formula  symmetry  system  method  result  measured
Lu5Ag3F18  P-6  -  HSE06  magnetization M 0.00 μB/atom  -
FeMoCl6  Cc  -  r2SCAN+rVV10  heat of formation -1.23 eV per atom  -
Pb2TiTcO6  C2/m  -  r2SCAN  cell volume per atom 12.4 Å3/atom  -
Ag2AlCrO4  R-3m  -  r2SCAN+U  cell volume per atom 11.5 Å3/atom  -
AgReO4  I41/a  -  r2SCAN  heat of formation -1.41 eV per atom  formation enthalpy -176 kcal/mol, or -1.27 eV/atom (298 K)
ε-FeO(OH)  Pmn2_1  -  r2SCAN+rVV10, fully quasi-harmonic  direction-averaged CLTE at 300 K (full QHA with r2SCAN) 9.8 ppm/K  linear thermal expansion coefficient 8.7 10⁻⁶/K (give or take 2.3, at 300 K, by x-ray diffraction under pressure)
Tl2MnCrCl6  I4/mmm  -  r2SCAN+rVV10  ρ 4.95 g/cc; E_coh 3.41 eV per atom  -
Rb2MnCl5  P4/mmm  double counting: following, kelvin: 600  PBEsol+DMFT at 600 K, paramagnetic  largest long-time local moment (z component, paramagnetic DMFT) 4.1 μB; maximum instantaneous local moment along a single axis (DMFT) 4.16 μB  -
CoMnO3  R-3  -  r2SCAN+U  magnetization M 0.00 μB/atom  saturation moment per atom 0.144 μB (ilmenite, extrapolated to 0 K and infinite field)
Fr2UNpO6  Fm-3m  -  r2SCAN+U  magnetization M 0.10 μB/atom  -
Cu3OCl4  P2/c  -  rev-vdW-DF2  calculated smallest valence-to-conduction band separation at the same k-point 0.29 eV  -
AgNi2Cl7  P-3  -  r2SCAN  magnetization M 0.20 μB/atom  -